First-principles data

Sb5SnY6 [C2/m, #12] by r2SCAN+rVV10 => cell volume per atom 29.6 A^3/atom
CaPt2InSi [P4/nmm] by DFT-r2SCAN => cell volume per atom 19.5 A^3/atom
K3Ag2MnBr9 [P-3m1] by r2SCAN+U+rVV10 => cell volume per atom 29.8 A^3/atom
GaSe5Sr2Te [Cmc21, #36] by r2SCAN+rVV10 => cell volume per atom 27.2 A^3/atom
Co3MgP2 [C2/m, #12] by DFT-r2SCAN => cell volume per atom 12.0 A^3/atom
Al6Fe5Mn [Cmmm, #65] by DFT-r2SCAN => cell volume per atom 13.0 A^3/atom
FeIn2Te3Se [P1] by r2SCAN+rVV10 => cell volume per atom 31.8 A^3/atom
AgCuF5 [C2/m, #12] by r2SCAN+U+rVV10 => cell volume per atom 14.2 A^3/atom
Ni6Pt6Y [Immm, #71] by DFT-r2SCAN => cell volume per atom 14.1 A^3/atom
CsGa3 [I-4m2] by DFT-r2SCAN => cell volume per atom 26.0 A^3/atom; vs experiment: volume 26.96 Å³/atom (diffraction)
K2Ag2MgCl6 [R-3m] by r2SCAN+rVV10 => cell volume per atom 27.5 A^3/atom
TbMg [Pm-3m] by DFT-r2SCAN => cell volume per atom 27.5 A^3/atom; vs experiment: volume 27.35 Å³/atom (diffraction)
COY2 [R-3m, #166] by DFT-r2SCAN => cell volume per atom 15.3 A^3/atom
CaCN2 [P21/c] by DFT-r2SCAN => cell volume per atom 14.1 A^3/atom; vs experiment: CaCN2 (R-3m): volume 14.54 Å³/atom (diffraction)
Sc3WFe8 [R3m] by DFT-r2SCAN => cell volume per atom 14.0 A^3/atom
F2O6PtS2 [P-3, #147] by r2SCAN+rVV10 => cell volume per atom 13.7 A^3/atom
Ga3LaZn9 [C2/m, #12] by DFT-r2SCAN => cell volume per atom 16.5 A^3/atom
BiO2PuY [I4mm, #107] by DFT-r2SCAN => cell volume per atom 20.5 A^3/atom
Na2NiO6Te [P-31c, #163] by r2SCAN+U => cell volume per atom 11.6 A^3/atom
Mn2RhSi [I-4m2, #119] by DFT-r2SCAN => cell volume per atom 13.2 A^3/atom
Ca2H6LiMn [Fm-3m, #225] by DFT-r2SCAN => cell volume per atom 9.0 A^3/atom
AgGe4Ir3La2 [P-4m2, #115] by DFT-r2SCAN => cell volume per atom 19.3 A^3/atom
Ta5W4 [I4/mmm, #139] by DFT-r2SCAN => cell volume per atom 17.0 A^3/atom
Cl5CsPd2 [Pnma, #62] by r2SCAN+rVV10 => cell volume per atom 26.6 A^3/atom; vs experiment: volume 27.29 Å³/atom (diffraction)